DFT results

HSE06 run on KAg2VO4 (space group I-42m) finished: volume = 15.8 Å³ per atom
r2SCAN run on ZnFe₈ (space group I4/mmm, No. 139) finished: volume = 11.9 Å³ per atom
r2SCAN run on SnRh₃ (space group Fmmm, No. 69) finished: volume = 15.1 Å³ per atom
PET-OMAD-S (machine-learned potential) run on Pb2GeTe2Se (space group C2/c) finished: volume = 29.1 Å³ per atom
SevenNet-l3i5 (machine-learned potential) run on V₂NbB₆ (space group R3̄m, No. 166) finished: volume = 8.5 Å³ per atom
PET-MAD-S 1.6 (machine-learned potential) run on Ag₅La₄Ca (space group P4/mmm, No. 123) finished: volume = 27.0 Å³ per atom
AM05 run on Mn₂SrSiGe (space group Cmcm, No. 63) finished: volume = 17.5 Å³ per atom
PBEsol run on La6CSb2 (space group Fm-3m) finished: volume = 27.5 Å³ per atom
PET-OMat-S (machine-learned potential) run on La2InGe (space group Amm2) finished: volume = 30.0 Å³ per atom
PBEsol run on Cu₃YP₂ (space group P3̄m1, No. 164) finished: volume = 14.4 Å³ per atom
SevenNet-l3i5 (machine-learned potential) run on MgCdSSe (space group Pmn21) finished: volume = 26.4 Å³ per atom
PET-OMat-S (machine-learned potential) run on In₂Al₂Cu₂Ag (space group Amm2, No. 38) finished: volume = 17.8 Å³ per atom
MACE-MPA-0 (machine-learned potential) run on γ′-Co₃Ta finished: volume = 12.2 Å³ per atom; vs measured: volume = 12.36 Å³/atom (diffraction)
MACE-MPA-0 (machine-learned potential) run on Bi₂Ni (space group Pa3̄, No. 205) finished: volume = 23.9 Å³ per atom
r2SCAN+rVV10 run on CdPb₂Te₃ (space group Immm, No. 71) finished: volume = 31.9 Å³ per atom
SG4 run on AlGa₂AgLa (space group I4̄m2, No. 119) finished: volume = 19.9 Å³ per atom
PET-OMat-S (machine-learned potential) run on MnB (space group Cmcm, No. 63) finished: volume = 8.3 Å³ per atom; vs measured: MnB (Pnma): volume = 8.59 Å³/atom (300 K, diffraction)
PBEsol run on L12 Pd₃Fe finished: volume = 14.0 Å³ per atom
r2SCAN run on SnAuPd₅Cu (space group Amm2, No. 38) finished: volume = 15.5 Å³ per atom
r2SCAN run on Fr₃Sb (space group I4/mmm, No. 139) finished: volume = 52.8 Å³ per atom
r2SCAN+D3(BJ) run on CsO₄Br (space group I4₁/amd, No. 141) finished: volume = 19.8 Å³ per atom; vs measured: volume = 20.42 Å³/atom (diffraction)
PET-MAD-S 1.6 (machine-learned potential) run on WLiNa₂O₃F₃ (space group R3, No. 146) finished: volume = 12.3 Å³ per atom
r2SCAN run on Co₁₀RhIr₅ (space group C222, No. 21) finished: volume = 12.4 Å³ per atom
r2SCAN run on Ru₅Ge (space group P2/m, No. 10) finished: volume = 13.8 Å³ per atom